DFT results

Within GGA-PBE, AlGaSc2 (space group Cmmm, orthorhombic) ((100) biaxial strain, ε = +2.4%) is found to have a density of states within about 0.2 eV of the Fermi level of 0.696 states/eV per atom, a mean Fermi velocity of 3.047 10⁵ m/s, an energy relative to the unstrained cell of 8.450 meV/atom and a mean in-plane stress, positive in tension of 2.910 GPa.

Mo5Ta3 (space group Pmmm, orthorhombic) ((010) biaxial strain, ε = +3%) was studied in GGA-PBEsol, where its density of states within about 0.2 eV of the Fermi level equals 0.581 states/eV per atom, its energy relative to the unstrained cell equals 30.23 meV/atom and its mean in-plane stress, positive in tension equals 9.798 GPa.

Within GGA-PBEsol, NbTi4C2N3 (space group R3m, rhombohedral) is found to have a density of states within about 0.2 eV of the Fermi level of 0.377 states/eV per atom.

Pb4C3Ge (space group P-4m2, tetragonal) (+3% (001) biaxial strain, out-of-plane dimension fixed) was studied in r²SCAN (remark: doubtful), where its density of states within about 0.2 eV of the Fermi level equals 0.176 states/eV per atom.

TaNbC2 (space group P-6m2) (at 5 GPa, started as P3m1) was studied in DFT-LDA, where its density of states within about 0.2 eV of the Fermi level equals 0.434 states/eV per atom, its mean Fermi velocity equals 6.060 10⁵ m/s and its enthalpy relative to the P-6m2 structure equals 2.43 meV/atom.

GaIn2Lu (space group P4/mmm, tetragonal) (ε_[100] = -0.8%, uniaxial) was studied in r²SCAN, where its density of states within about 0.2 eV of the Fermi level equals 0.382 states/eV per atom and its mean Fermi velocity equals 7.612 10⁵ m/s.

Within PW91, Zr2CSn MAX phase is found to have a density of states within about 0.2 eV of the Fermi level of 0.400 states/eV per atom.

Within GGA-PBEsol, NiCo5Fe4 (space group P4/mmm, tetragonal) (ε_[100] = +3%, uniaxial) is found to have a density of states within about 0.2 eV of the Fermi level of 0.918 states/eV per atom, a spin polarisation near the Fermi level of -64.36 %, a largest spin moment on one atom of 2.675 μB, an energy relative to the unstrained cell of 2.508 meV/atom and a uniaxial stress, positive in tension of 2.235 GPa.

niccolite (nickel monoarsenide) ((0001) biaxial strain, ε = -0.8%) was studied in RPBE+SOC, where its density of states within about 0.2 eV of the Fermi level equals 0.563 states/eV per atom.

Within GGA-PBEsol, Ca2AsVO6 (space group I4/m) (remark: doubtful: the run may have ended in a false, metastable or unconverged electronic or spin state) is found to have a density of states within about 0.2 eV of the Fermi level of 0.456 states/eV per atom, a spin polarisation near the Fermi level of 87.24 % and a largest spin moment on one atom of 1.637 μB.

Within GGA-PBE, PbSn2Si (space group R3m, rhombohedral) (lattice parameters set to Sn2GeSi values) is found to have a density of states within about 0.2 eV of the Fermi level of 0.134 states/eV per atom.

Within PBE+D3(BJ), In2TeP (space group Imma) (at 8 GPa) is found to have a density of states within about 0.2 eV of the Fermi level of 0.183 states/eV per atom.

Within r²SCAN, Si5Ge2Sn3 (space group R3m, rhombohedral) (P = 6 GPa) is found to have a density of states within about 0.2 eV of the Fermi level of 0.125 states/eV per atom.

SrCaPb2Se6 (space group I-42m) was studied in GGA-PBEsol (remark: doubtful), where its density of states within about 0.2 eV of the Fermi level equals 0.145 states/eV per atom.

Co2Mo (space group Fd-3m, cubic) (ε_[001] = +1.5%, uniaxial) was studied in LAK, where its density of states within about 0.2 eV of the Fermi level equals 0.659 states/eV per atom, its spin polarisation near the Fermi level equals -31.15 % and its largest spin moment on one atom equals 1.931 μB.

Within SCAN, C1b PtMnSb is found to have a density of states within about 0.2 eV of the Fermi level of 0.331 states/eV per atom, a mean Fermi velocity of 7.643 10⁵ m/s, a spin polarisation near the Fermi level of 36.42 % and a largest spin moment on one atom of 4.043 μB. Measurements on it find an ordered moment of 4.02 μB (for Mn, XMCD sum rules).

Within DFT-LDA, AlMn3Si (space group Pm-3m, cubic) (P = 10 GPa) is found to have a density of states within about 0.2 eV of the Fermi level of 1.380 states/eV per atom, a spin polarisation near the Fermi level of -44.67 % and a largest spin moment on one atom of 1.185 μB.

WNbS4 (space group P-6m2, hexagonal) was studied in r²SCAN, where its density of states within about 0.2 eV of the Fermi level equals 0.408 states/eV per atom.

SnIn3Cu2Au2 (space group Pmm2, orthorhombic) was studied in GGA-PBE, where its density of states within about 0.2 eV of the Fermi level equals 0.322 states/eV per atom.

W2Ta (space group Fmmm, orthorhombic) (ε_[010] = +0.75%, uniaxial) was studied in GGA-PBE, where its density of states within about 0.2 eV of the Fermi level equals 0.462 states/eV per atom, its mean Fermi velocity equals 7.458 10⁵ m/s, its energy relative to the unstrained cell equals 0.688 meV/atom and its uniaxial stress, positive in tension equals 1.871 GPa.

Within revPBE, NiIrGe2 (space group Pmn21, orthorhombic) ((001) biaxial strain, ε = +1%) (remark: doubtful) is found to have a density of states within about 0.2 eV of the Fermi level of 0.204 states/eV per atom.

WHfN (space group Cm, monoclinic) was studied in AM05, where its density of states within about 0.2 eV of the Fermi level equals 0.326 states/eV per atom.

Within revPBE, RuCo3Si4 (space group R3) (+1% uniaxial strain along [1-100]) is found to have a density of states within about 0.2 eV of the Fermi level of 0.576 states/eV per atom, a spin polarisation near the Fermi level of -47.66 % and a largest spin moment on one atom of 0.278 μB.

Mn2Ni2N (space group Cmmm) (at 12 GPa) was studied in r²SCAN, where its density of states within about 0.2 eV of the Fermi level equals 0.583 states/eV per atom, its spin polarisation near the Fermi level equals 9.60 % and its largest spin moment on one atom equals 3.255 μB.